1. D022 titanium trialuminide, -1.6% uniaxial strain along [110]: EAM (force field) (remark: doubtful: it relaxed to a cell whose proportions differ from the given one's by over 8%; without LO-TO splitting) top optical phonon 289 cm-1
2. MgCd2ZnTe4 (space group Pm), at 6 GPa: r2SCAN meta-GGA longest distance from Zn to its first shell of neighbours 2.602 Å, change in volume -10.66 %
3. iron arsenic sulfide (space group P2_1/c), +4.5% shear strain between [100] and [010]: GGA-PBEsol (remark: doubtful) hole mass (harmonic mean over directions) 1.621 m_e
4. Mn5Ga3Pb2 (space group Cmcm): GGA-PBE energy of formation 0.21 eV/atom
5. platinum digermanide (space group Pnnm): GGA-PBE volume 18.6 Å³/atom; vs measured: volume 17.39 Å³/atom (diffraction)
6. LuTlTe2 (space group I4/mcm): GGA-PBEsol (remark: doubtful: the cell is unstable against strain in DFT) elastic constant C11 35.83 GPa, elastic constant C12 9.04 GPa, elastic constant C13 14.83 GPa, elastic constant C33 71.33 GPa, elastic constant C44 -14.53 GPa
7. Mo4Se4TeS3 (space group Cm): PBE+D3(BJ) calculated smallest direct gap 1.078 eV
8. germanium (space group Ia-3), +3% biaxial strain in the (110) plane, other dimensions held: r2SCAN meta-GGA density of states within about 0.2 eV of the Fermi level 0.136 states/eV per atom, energy relative to the unstrained cell 17.17 meV/atom, mean in-plane stress, positive in tension 4.350 GPa
9. gray selenium (Se), at 1 GPa: r2SCAN meta-GGA calculated band gap 0.53 eV; vs measured: Se (hexagonal, P3121) at ambient pressure: band gap 1.74 eV (300 K)
10. WMoSTe3 (space group P3m1), -2% uniaxial strain along [11-20]: rev-vdW-DF2 volume 23.0 Å³/atom
11. Mo4S5Se3 (space group Cm), -2.4% biaxial strain in the (100) plane: PBE+D3(BJ) longest distance from S to its first shell of neighbours 2.391 Å, strain normal to the (100) plane 0.912 %
12. ScGaAl2O6 (space group R3): GGA-PBEsol calculated band gap 4.66 eV
13. TaN (space group P-6m2), on the lattice of VN: GGA-PBEsol density of states within about 0.2 eV of the Fermi level 0.086 states/eV per atom
14. HfZrNb2W2 (space group Pmma): DFT-LDA density 12.49 g/cm³, mean distance to the nearest neighbour 2.820 Å, lattice constant a 5.408 Å, lattice constant b 5.327 Å, lattice constant c 7.600 Å, mean distance from the Nb site to its 6 nearest neighbours 2.692 Å
15. HfWSi4 (space group Amm2): GGA-PBEsol volume 14.9 Å³/atom
16. Hf2TiVO8 (space group P2): r2SCAN meta-GGA volume 12.5 Å³/atom
17. Li2SnMoO6 (space group R3): GGA-PBEsol density 4.808 g/cm³, mean distance to the nearest neighbour 1.942 Å, lattice constant a 5.237 Å, lattice constant c 14.15 Å, mean distance from the Sn site to its 6 nearest neighbours 2.094 Å
18. silica (space group Pna2_1): Tersoff (force field) volume 15.8 Å³/atom; vs measured: SiO2 (P3121): volume 12.58 Å³/atom (diffraction)
19. Li4PbSe2I2 (space group P4/mmm), +2.4% uniaxial strain along [100]: HSE06@PBE calculated smallest direct gap 1.366 eV
20. W4S5Se3 (space group Pm), Pm order with 25% unlike pairs: SCAN (remark: doubtful: it includes the strain energy of another functional's geometry) energy of formation -0.71 eV/atom
21. Tl3SbS3 (space group R3m), +0.75% uniaxial strain along [11-20]: DFT-LDA calculated band gap 1.12 eV; vs measured: unstrained Tl3SbS3 (R3m): band gap 1.48 eV (direct)
22. gamma-Si3N4 (space group Fd-3m), at 1.5 GPa: r2SCAN meta-GGA (remark: doubtful: it includes the strain energy of another functional's geometry) enthalpy relative to the P31c structure 142.9 meV/atom
23. La2ScGaO6 (space group P4/mmm): GGA-PBE (remark: doubtful) hole mass (harmonic mean over directions) 1.057 m_e
24. Se5S (space group P1), +2% uniaxial strain along [001]: DFT-LDA calculated smallest direct gap 1.137 eV